DFT results

zinc-blende GaAs (F-43m) by rSCAN -> cell volume per atom 22.9 Å³ per atom; vs measured: volume = 22.59 Å³/atom (diffraction)
orthorhombic ordered TaSi0.5Ge0.5 (Pmm2), neutral Ta on the Ge site, 32-atom simulation cell by r²SCAN -> density of states within about 0.4 eV of the Fermi energy 0.402 states/eV per atom
tetragonal calcium indium oxide (I4_1/amd), La replacing Ca, substituted fraction x = 1/4 by MACE-MPA-0 (machine-learned potential) -> substitution energy E_sub -0.93 eV
IrCoAl2, (110) film, about 8 Å thick, with Ag for the outermost Al by GGA-PBEsol -> density of states within about 0.2 eV of the Fermi energy 0.998 states/eV per atom, spin polarisation in the vicinity of the Fermi level -39.40 %, largest local magnetic moment (spin contribution) 1.471 Bohr magnetons
orthorhombic ordered W0.75Mo0.25Si2 (Pmmm), Al replacing Si (next to 5 Si and 5 W), substituted fraction x = 1/16 by GGA-PBE -> a-axis length 3.225 Å, unit-cell parameter b 6.459 Å, lattice parameter c 7.918 Å, mean dopant–neighbour distance over the 10 closest atoms 2.651 Å, relative change in mean atomic volume 0.644 %
monoclinic ordered Ge0.5Si0.5O2 (C2) by HSE06@PBE -> theoretical direct band gap 6.329 eV
trigonal Cd6S5Se (P3m1), Ag replacing Cd (site 3 of 6), x_Ag = 16.7% by PBEsol+D3 (remark: doubtful) -> M_tot per cell 0.186 Bohr magnetons, largest local magnetic moment (spin contribution) 0.103 Bohr magnetons
orthorhombic Cu4Ag2GaSn (Amm2) by PET-OMat-S (machine-learned potential) -> bulk modulus B0 97 GPa